- ScSiO3 (C2/m): r²SCAN formation enthalpy -3.28 eV/atom
- H₄IrO₄Th₃ (No. 127): r²SCAN+rVV10 atomic volume 12.6 Å³ per atom
- CsFeO₂ (No. 61): HSE06 formation enthalpy -1.74 eV/atom
- CuMnPt (No. 25): r²SCAN elastic shear modulus 83 GPa, Young's modulus 214 GPa
- zinc blende AlSb: diffusion Monte Carlo on cohesion (with LDA's fixed nodes) atomisation energy per atom calculated with diffusion QMC 3.37 eV/atom; vs expt.: cohesive energy 165 kcal/mol (zincblende)
- Co₂IrO₆ (No. 162): r²SCAN+rVV10 atomic volume 10.2 Å³ per atom
- Ge₂W₃ (No. 194): r²SCAN calculated Eg 0.00 eV
- Ba₂La₃Nb₂O₁₅Ti₂ (No. 165): r²SCAN (remark: the magnetic order is undecided) maximum local moment m_max 0.33 Bohr magnetons, magnetization 0.04 T, unsigned degree of spin polarisation at EF 100 %, E(lowest non-FM order) − E(FM) 0.0 meV per magnetic atom
- Co₃Zr (No. 166): r²SCAN total magnetic moment per atom 0.92 Bohr magnetons per atom
- Ag₄O₅Ru (No. 166): r²SCAN maximum local moment m_max 0.89 Bohr magnetons, magnetization 0.00 T, unsigned degree of spin polarisation at EF 0.00 %, E(lowest non-FM order) − E(FM) -5 meV per magnetic atom
- CrIr₂O₇ (No. 129): r²SCAN+rVV10 atomic volume 12.0 Å³ per atom
- Li3FeN2 (P-4m2): HSE06 calculated Eg 2.61 eV
- Co2As2O5 (P-1): r²SCAN+U bulk modulus 47 GPa
- CrSi₃ (No. 2): r²SCAN formation enthalpy -0.10 eV/atom
- IrGe (Pnma): the RPA on formation and cohesion (on r²SCAN's orbitals) E_f (RPA) -0.32 eV/atom, cohesive energy in the random-phase approximation 5.87 eV/atom; vs expt.: formation enthalpy -66.21 kJ/mol (direct synthesis calorimetry)
- columbite-type CdO₆V₂, (110) surface: r²SCAN γ_surf 0.67 J/m^2
- Ba₃K₂O₈Pd₄ (No. 6): r²SCAN total magnetic moment per atom 0.00 Bohr magnetons per atom
- Al₂H₄Li₃ (No. 166), no spin: r²SCAN+rVV10 formation enthalpy -0.27 eV/atom
- Fe₅Mn (No. 216), double counting: fixed, bands: r2scan, kelvin: 600: r²SCAN+DMFT at 600 K with a fixed double counting, paramagnetic Eg (DMFT, paramagnetic) 0.0 eV, maximum persistent local magnetic moment along one axis in the paramagnetic state (DMFT) 2.68 Bohr magnetons, maximum instantaneous local moment along a single axis (DMFT) 3.16 Bohr magnetons
- SrCaTa2O6 (Pmc21): r²SCAN elastic shear modulus 76 GPa, Young's modulus 199 GPa
- Ni₃O₅Zr (No. 7): r²SCAN+U maximum local moment m_max 1.67 Bohr magnetons, magnetization 0.00 T, E(lowest non-FM order) − E(FM) -91 meV per magnetic atom
- B₄Ir₈Mn₃Os (No. 160): r²SCAN (remark: the magnetic order is undecided) maximum local moment m_max 3.82 Bohr magnetons, magnetization 0.21 T, unsigned degree of spin polarisation at EF 22 %, E(lowest non-FM order) − E(FM) -91 meV per magnetic atom
- Ag₂F₆Li (No. 7): r²SCAN D_calc 4.80 g/cm³, energy relative to the most stable decomposition products 52 meV/atom, cohesive energy Ec 3.05 eV/atom
- δ-H₂Ti: r²SCAN (remark: the magnetic order is undecided) total magnetic moment per atom 0.07 Bohr magnetons per atom
- Bi₂O₆ZnZr (No. 14): r²SCAN+rVV10 atomic volume 13.0 Å³ per atom
- N₂NaSb (No. 122): diffusion Monte Carlo on cohesion (with LDA's fixed nodes, against r²SCAN) diffusion Monte Carlo correction to the cohesive energy 0.12 eV/atom
- BeB2C2 (P-3m1): r²SCAN formation enthalpy 0.04 eV/atom
- Ca₄O₅V (No. 12): r²SCAN elastic shear modulus 86 GPa, Young's modulus 210 GPa
- CaO₆RuScSr (No. 4): r²SCAN elastic shear modulus 88 GPa, Young's modulus 224 GPa
- BiIr2O7 (Pbcn): r²SCAN+rVV10 total magnetic moment per atom 0.00 Bohr magnetons per atom
- Fe₂Pd₃Sn₄Ti₄ (No. 137): r²SCAN bulk modulus 126 GPa
- BiGaTiS5 (P21/c): r²SCAN+rVV10 D_calc 4.63 g/cm³, energy relative to the most stable decomposition products 92 meV/atom, cohesive energy Ec 4.11 eV/atom